HSE06+D3 run on triclinic Na2BiO2Cl (P-1, No. 2) finished: calculated electronic band gap = 3.02 eV
r2SCAN run on tetragonal Pt3Ga (I4/mmm, No. 139) finished: calculated density = 18.05 g/cm^3, energy above the convex hull of competing phases = 136 meV/atom, cohesion energy = 5.31 eV/atom, Fermi-level density of states = 0.89 per eV per atom
HSE06 run on orthorhombic LiPO3 (Pbcm, No. 57) finished: calculated electronic band gap = 7.87 eV
r2SCAN+rVV10 run on TiNbTe4 (P3m1) finished: maximum magnetic moment on an individual atom = 0.65 μB, net magnetization = 0.07 T, magnitude of the spin polarisation of the Fermi-level density of states = 18 %, magnetic energy difference ΔE = E_other − EFM (lowest-energy other order) = 1 meV per magnetic atom
PBEsol+DMFT at 600 K with a fixed double counting, paramagnetic run on VSb2 (I4/mcm), double counting: fixed, kelvin: 600 finished: gap in the paramagnetic DMFT spectral function = 0.0 eV, DMFT quasiparticle mass enhancement m*/mb = 1.8, Sommerfeld constant per formula unit calculated within DMFT = 16.7 mJ/(mol K²), largest persistent on-site moment along one axis in the paramagnetic DMFT solution = 1.0 μB, max. local √⟨m_z²⟩ (DMFT) = 2.17 μB
r2SCAN run on CuCo3GaSe5 (C222) finished: maximum magnetic moment on an individual atom = 2.27 μB, net magnetization = 0.00 T, magnetic energy difference ΔE = E_other − EFM (lowest-energy other order) = -153 meV per magnetic atom
PBE run on orthorhombic NbVCl6 (Fdd2, No. 43) finished: net magnetic moment μ = 0.50 μB per atom
r2SCAN run on tetragonal Ni6Ga2Al5 (P4/mmm, No. 123) finished: calculated density = 6.46 g/cm^3, energy above the convex hull of competing phases = 26 meV/atom, cohesion energy = 4.55 eV/atom, Fermi-level density of states = 0.39 per eV per atom
PBE run on LiSr2AlSn2 (Pmc21) finished: E_form = -0.54 eV/atom
HSE06 run on melanothallite (Cu2OCl2) finished: calculated direct gap Eg^dir = 3.18 eV
r2SCAN run on TlBiF4 (P21/m) finished: volume per atom = 16.0 A^3/atom
r2SCAN+D4 run on triclinic AuIF8 (P-1, No. 2) finished: volume per atom = 15.0 A^3/atom
r2SCAN+rVV10 run on monoclinic RbCoGe2O6 (C2/c, No. 15) finished: maximum magnetic moment on an individual atom = 2.90 μB, net magnetization = 0.00 T, magnetic energy difference ΔE = E_other − EFM (lowest-energy other order) = -64 meV per magnetic atom
r2SCAN+rVV10 run on triclinic Cs5SbS4 (P1, No. 1) finished: calculated density = 3.46 g/cm^3, cohesion energy = 3.03 eV/atom
r2SCAN+rVV10 run on orthorhombic Rb2OsTaO6 (Imma, No. 74) finished: calculated density = 7.18 g/cm^3, energy above the convex hull of competing phases = 26 meV/atom, cohesion energy = 5.71 eV/atom
r2SCAN run on brownmillerite Sr2Fe2O5 (Ima2, No. 46) finished: volume per atom = 13.5 A^3/atom; vs experimental value: volume 13.57 Å³/atom (diffraction)